First-principles data

- HfTiS4 (space group P-4m2): r2SCAN meta-GGA electron effective mass 0.21 m_e
- TiSiC2 (space group P3m1): DFT-LDA (remark: doubtful: it includes the strain energy of another functional's geometry) formation energy -0.11 eV/atom
- YFe3 (space group R-3m): r2SCAN meta-GGA magnetic moment 1.64 μB/atom [experiment: net moment 1.22 μB/atom (at a low temperature)]
- SiGe5Sb8 (space group Pm): DFT (PBEsol) formation energy 0.27 eV/atom
- Ge2Sc2S2Te3 (space group Cm): DFT (PBE) formation energy -0.78 eV/atom
- thortveitite-type Y2Si2O7, +3.38% shear, axes [010] and [100]: r2SCAN meta-GGA (remark: doubtful: it includes the strain energy of another functional's geometry) energy relative to the unstrained cell 2.511 meV/atom
- Ti2PtAu (space group P4/mmm), on the lattice of Ti2PtCu: DFT (PBE) density of states within about 0.2 eV of the Fermi level 1.312 states/eV per atom
- TaWO4 (space group Pmmm): SCAN (remark: doubtful: the average over energy may be far from the value at the Fermi level itself, and can even change the other way) density of states within about 0.4 eV of the Fermi level 0.364 states/eV per atom
- fluorite-type Al2Cu, initialized in the I4/mmm phase: DFT (PBEsol) formation energy -0.18 eV/atom [experiment: Al2Cu (I4/mcm): formation enthalpy -9.75 kcal/mol (298 K)]
- Ba2ZnN2 (space group I4/mmm), -3% (100) biaxial strain: MACE-MPA-0 (machine-learned potential) lowest optical phonon at the zone centre (negative if imaginary) 72.02 cm⁻¹
- α-Ti (space group P6_3/mmc): DFT (PBE) density of states within about 0.2 eV of the Fermi level 1.083 states/eV per atom
- Mn2SSe (space group P-6m2), at 15 GPa: DFT (PBE) (remark: doubtful) density of states within about 0.2 eV of the Fermi level 0.349 states/eV per atom
- InScAl2Se6 (space group Cm): LAK (remark: doubtful: it includes the strain energy of another functional's geometry) formation energy -1.03 eV/atom
- CoPd2NiGe4 (space group Pm), -1% biaxial strain in the (001) plane: DFT (PBE) lattice constant a 5.557 Å, lattice constant b 3.413 Å, lattice constant c 6.249 Å, density 8.702 g/cm³, mean distance to the nearest neighbour 2.403 Å, shortest distance from Pd to its first shell of neighbours 2.464 Å
- Mg2SnGeO6 (space group R3): rigid-ion Morse (force field) shear modulus (Hill average) 78.94 GPa, Young's modulus (Hill average) 204.2 GPa, elastic constant C11 328.6 GPa, elastic constant C12 130.4 GPa, elastic constant C13 85.11 GPa, elastic constant C33 251.2 GPa
- AlTaO4 (space group I-4m2): DFT (PBE) density 6.394 g/cm³, mean distance to the nearest neighbour 1.951 Å, lattice constant a 3.838 Å, lattice constant c 9.586 Å, mean distance from the Al site to its 4 nearest neighbours 1.948 Å [experiment: AlTaO4 (alumotantite, Pbcn): density 7.47 g/cm³]
- VB2 (space group P6/mmm), on the lattice of TiB2: DFT (PBE) resistivity times mean free path, ρλ (in the basal plane) 8.038 10⁻¹⁶ Ω m², resistivity times mean free path, ρλ (along c) 6.142 10⁻¹⁶ Ω m²
- Al3PAs2 (space group P3m1), +1.5% biaxial strain in the (0001) plane, other dimensions held: SevenNet-l3i5 (machine-learned potential) energy relative to the unstrained cell 5.430 meV/atom, mean in-plane stress, positive in tension 2.479 GPa
- Ga4Te2SeS (space group P3m1): PBEsol0 theoretical band gap 1.38 eV
- Li2TaNbO6 (space group R3): MACE-MPA-0 (machine-learned potential) volume 11.0 Å³/atom
- Cd3S2Te (space group I4/mmm): DFT (PBE) formation energy -0.37 eV/atom
- Al3SbAs2 (space group P3m1), -4.5% (0001) biaxial strain: DFT (PBE) (remark: without LO-TO splitting) highest zone-center phonon 381 cm-1
- MgHgSeTe (space group P3m1): r2SCAN meta-GGA lowest optical phonon at the zone centre (negative if imaginary) 26.36 cm⁻¹
- TiFePd (space group Imma): DFT (PBE) (remark: doubtful) formation energy -0.22 eV/atom
- Ba2TiSnO6 (space group P4/mmm), -1.5% (001) biaxial strain: DFT (PBE) energy relative to the unstrained cell 6.282 meV/atom, mean in-plane stress, positive in tension -4.755 GPa
- L12 TaCo3 (space group Pm-3m): DFT (PBE) density 12.36 g/cm³, mean distance to the nearest neighbour 2.571 Å, lattice constant a 3.636 Å, mean distance from the Co site to its 12 nearest neighbours 2.571 Å [experiment: density 12.25 g/cm³ (α, Cu3Au type, X-ray density, metastable phase, X-ray diffraction), a = 3.647 Å (α, Cu3Au type, metastable phase, X-ray diffraction)]
- WCrO6, sheet: DFT (PBE) (remark: doubtful) electron affinity 8.08 eV
- HfMo2Cr (space group P2/m), +1.12% shear, axes [010] and [100]: DFT (PBEsol) density of states within about 0.2 eV of the Fermi level 0.847 states/eV per atom, mean Fermi velocity 4.427 10⁵ m/s, energy relative to the unstrained cell 0.475 meV/atom, shear stress 0.903 GPa
- LiCoSc2 (space group Fm-3m): DFT-LDA (remark: doubtful: differences from other cells or methods may come from unequal k-meshes, smearings or other settings; without LO-TO splitting) highest zone-center phonon 450 cm-1
- Ta4ZrCN4 (space group R3m), under an applied pressure of 7.5 GPa: r2SCAN meta-GGA volume 10.8 Å³/atom
- Mo2CoNi (space group Pmmm): r2SCAN meta-GGA density of states within about 0.2 eV of the Fermi level 0.783 states/eV per atom, mean Fermi velocity 3.594 10⁵ m/s
- BaAg2As2 (space group I4/mmm), uniaxial strain ε = +3% along [100]: PET-MAD-S 1.6 (machine-learned potential) energy relative to the unstrained cell 4.854 meV/atom, uniaxial stress, positive in tension 2.181 GPa